First-principles data

formula, space group, case, functional, result, measured
Zr3Al2, P42/mnm, -, "a learned potential, on a structure that the potential relaxed and DFT didn't", "mean atomic volume of the structure optimised with a machine-learned potential and not with DFT 20.17 Å³ per atom; MLIP formation energy (MLIP-relaxed structure, no DFT relaxation) -0.430 eV per atom; MLIP energy above competing phases (MLIP-relaxed structure, no DFT relaxation) 21 meV per atom", "formation enthalpy = -245 kJ/mol (tetragonal Al2Zr3 type (tP20), 298 K, solution calorimetry in liquid Al)"
Al₆OsFe₈Si₉, P1̄, -, r2SCAN, E_hull (compound itself excluded from the hull) 43 meV per atom; energy of cohesion 4.83 eV per atom, -
YSiF, Cmcm, -, r2SCAN, crystal density 4.55 g/cm³; energy of cohesion 5.55 eV per atom; total density of states (TDOS) at E_F 0.152 per eV per atom, -
ZnNb₃H, P4₂/mmc, -, r2SCAN, volume per atom 14.4 Å³ per atom, -
TaCsI₆, C2/c, -, r2SCAN+rVV10, crystal density 5.52 g/cm³; E_hull (compound itself excluded from the hull) -30 meV per atom; energy of cohesion 3.11 eV per atom, -
Sn₆ZnMg₅Sb₁₂, P1, -, HSE06, calculated energy band gap 0.87 eV, -
Pb₂Sc₂Ca₄CO, P4/mmm, (001) surface, r2SCAN, surface energy per unit area 0.83 J/m2, -
Mg₁₂LuLiSe₁₃S, P3m1, "gap: G0W0, wavelength: 589, thickness: 500", "r2SCAN with independent particles and G0W0's gap, at 589 nm", n at 589 nm (for ħω < direct E_g) 2.38; Δn at 589 nm (for hν < direct E_g) 0.020, -
BeSiS₃, P4₂/mcm, temperature: 300, Boltzmann equation in r2SCAN, "κ_l,avg (300 K, phonon BTE, r2SCAN) 18.12 W/m·K; minimum over directions of the r2SCAN lattice thermal conductivity (LTC) at 300 K 17.1 W/m·K; r2SCAN Boltzmann-transport lattice thermal conductivity anisotropy (highest/lowest direction) at 300 K 1.17; ⟨Γ/ω⟩ (phonon BTE, r2SCAN, 300 K) 0.52 %; ratio of coherence conductivity κ_c to total lattice thermal conductivity κ_L at 300 K (BTE with the r2SCAN functional) 1.33 %", -
AlCu₂AgGeS₅, Cc, -, DD-RSH-CAM with spin-orbit coupling, calculated energy band gap 2.21 eV, -
ordered W₀.₅Mo₀.₅TeS, Pmma, -, r2SCAN+rVV10, ΔE_f -0.56 eV per atom, -
Ta₃Zr₈SbO₂₆, Pnc2, -, r2SCAN, ΔE_f -3.35 eV per atom, -
Ca₃Si₂O₄C₃N₆, P3̄1m, -, PBE0, calculated direct gap E_g^dir 5.51 eV; crystal density 2.33 g/cm³; E_hull (compound itself excluded from the hull) 85 meV per atom, -
WHg₂O₄, C2/c, (010) surface, r2SCAN, VBM depth below vacuum 7.09 eV, -
Sm7Mo7O30, R-3, -, "r2SCAN+U, quasi-harmonic to first order", "directionally averaged coefficient of linear thermal expansion α_L at 300 K from r2SCAN+U 7.3 ppm/K; average linear CTE (300–1000 K, r2SCAN+U) 8.3 ppm/K; mode-averaged Gruneisen parameter ⟨γ⟩ at T = 300 K calculated with r²SCAN+U 1.21; r2SCAN+U thermal pressure coefficient at 300 K 3.06 MPa/K", -
NbGaBa₂N₄, C2/c, -, HSE06, calculated energy band gap 2.56 eV, -